HSE06@PBE run on rhombohedral GeSe(11-20) slab (R3m, #160), 11.7 Å film finished: theoretical lowest direct bandgap = 1.066 eV [measured: bulk GeSe (orthorhombic layered, Pnma): smallest direct gap = 1.21 eV (300 K, photoreflectance)]
GGA-PBE run on CaMg2Sb2 (P-3m1), (0001) surface, 7.6 Å film finished: theoretical lowest direct bandgap = 1.567 eV
PBE0@PBE run on Ag3PS4 (Pmn21) finished: theoretical lowest direct bandgap = 3.012 eV [measured: band gap = 2.43 eV (powder, diffuse reflectance)]
r2SCAN meta-GGA run on PtS₂ (P-3m1, #164), 2D form, 5 layers finished: theoretical lowest direct bandgap = 1.063 eV
HSE06 hybrid DFT run on chalcopyrite CuBS₂(110) slab, 7.0 Å film finished: theoretical lowest direct bandgap = 2.624 eV [measured: CuBS2 (I-42d): optical gap = 3.61 eV (at an unstated temperature, by diffuse reflectance, on a powder)]
optB88-vdW run on Ge₄SSe₃ (Pmc2₁, #26) finished: theoretical lowest direct bandgap = 0.892 eV
r2SCAN meta-GGA run on tetragonal WO₃(100) slab (P4/ncc, #130), 7.9 Å film finished: theoretical lowest direct bandgap = 2.483 eV [measured: bulk WO3 (P21/c): smallest direct gap = 3.5 eV (direct optical gap, photoelectrochemical)]
rVV10 run on Bi₄Sb₂STe₈ (C2/m, #12) (remark: doubtful: the gap is so narrow that the bands may be crossed or inverted) finished: theoretical lowest direct bandgap = 0.058 eV
HSE06@PBE run on PbSnO₂ (Imma, #74) finished: theoretical lowest direct bandgap = 2.460 eV
HSE06@PBE run on In3AlGa2P3As3 (Cm), (010) surface, 6.1 Å film finished: theoretical lowest direct bandgap = 1.115 eV
HSE06@PBE run on Ga₄N₃Cl₃ (Cm, #8), 2D form, 1 layer finished: theoretical lowest direct bandgap = 3.567 eV
HSE06 hybrid DFT run on nadorite (PbSbO₂Cl), (100) facet, 11.4 Å film finished: theoretical lowest direct bandgap = 2.749 eV
HSE06@PBE run on AlNbAs₂Br₂ (Pm, #6), 2D form, 2 layers finished: theoretical lowest direct bandgap = 1.017 eV
HSE06 hybrid DFT run on Ga₂AlN₃(11-20) slab (P3m1, #156), 9.5 Å film finished: theoretical lowest direct bandgap = 3.026 eV [measured: Ga2AlN3 (alloy, P63mc): band gap = 4.09 eV (film, photoluminescence peak)]
r2SCAN meta-GGA run on anosovite-type Ta₃N₅(001) slab, 15.5 Å film finished: theoretical lowest direct bandgap = 1.715 eV
HSE03 run on trigonal Te(0001) slab (P3₁21, #152), 17.9 Å film finished: theoretical lowest direct bandgap = 0.491 eV [measured: bulk Te (P3221): band gap = 0.33 eV]
HSE06@PBE run on tetragonal BiOI (P4/nmm) finished: theoretical lowest direct bandgap = 2.545 eV [measured: smallest direct gap = 1.94 eV (298 K, optical absorption)]
RPBE run on Pb₆S₅Se(100) slab (C2/m, #12), 12.8 Å film finished: theoretical lowest direct bandgap = 1.201 eV
HSE06 hybrid DFT run on WS₂ (P6₃/mmc, #194), 2D form, 2 layers finished: theoretical lowest direct bandgap = 2.401 eV [measured: bulk WS2 (P63/mmc): smallest direct gap = 1.98 eV (300 K, A exciton transition energy, exciton binding not added)]
HSE06 hybrid DFT run on ThOSe (P4/nmm), (100) surface, 4.0 Å film finished: theoretical lowest direct bandgap = 3.979 eV [measured: bulk ThOSe (P4/nmm): band gap = 1.65 eV (single crystal, single-crystal optical absorption)]
r2SCAN+D3(BJ)-ATM run on vacancy-ordered double perovskite Cs₂SnI₆(111) slab, 6.7 Å film finished: theoretical lowest direct bandgap = 0.892 eV
HSE06@PBE run on InS (R3m) finished: theoretical lowest direct bandgap = 1.283 eV [measured: InS (β, orthorhombic): smallest direct gap = 2.58 eV]
GGA-PBEsol run on half-Heusler TiNiSi(110) slab, 9.8 Å film (remark: doubtful: the gap is so narrow that the bands may be crossed or inverted) finished: theoretical lowest direct bandgap = 0.207 eV
r2SCAN meta-GGA run on WMoSe₄ (Pmma, #51), 2D form, 2 layers finished: theoretical lowest direct bandgap = 1.452 eV [measured: bulk WMoSe4 (alloy, P63/mmc): smallest direct gap = 1.6 eV (80 K, reflectance)]
HSEsol run on Cu₂O(111) slab (Pn-3m, #224), 12.2 Å film finished: theoretical lowest direct bandgap = 1.846 eV [measured: bulk Cu2O (cuprite, Pn-3m): band gap = 2.2 eV]
PBE+D3 run on GeSiO₄(100) slab (C2/m, #12), 13.1 Å film finished: theoretical lowest direct bandgap = 0.551 eV
HSE06@PBE run on Ga₂SeS (R3m, #160), 2D form, 2 layers finished: theoretical lowest direct bandgap = 2.497 eV
MS2 run on 1T-HfSe₂, 2D form, 3 layers finished: theoretical lowest direct bandgap = 1.558 eV [measured: bulk HfSe2 (1T, P-3m1): smallest direct gap = 2.02 eV (reflectivity)]
PBE0@PBE run on ZnSnS2 (R3m), sheet, 2 layers finished: theoretical lowest direct bandgap = 2.889 eV
HSE06@PBE run on cubic AlSb(110) slab, 8.8 Å film finished: theoretical lowest direct bandgap = 1.871 eV [measured: bulk AlSb (F-43m): smallest direct gap = 2.22 eV (300 K)]
HSE06@PBE run on Ge2SSe (Pmc21) finished: theoretical lowest direct bandgap = 1.685 eV [measured: Ge2SSe (alloy, Pnma): smallest direct gap = 1.38 eV (polarised absorption and photoreflectance)]
DFT-LDA run on PbBr₂ (P6₃mc, #186), 2D form, 1 layer finished: theoretical lowest direct bandgap = 3.002 eV [measured: bulk PbBr2 (Pnma): band gap = 4.1 eV (8 K, two-photon excitation spectroscopy)]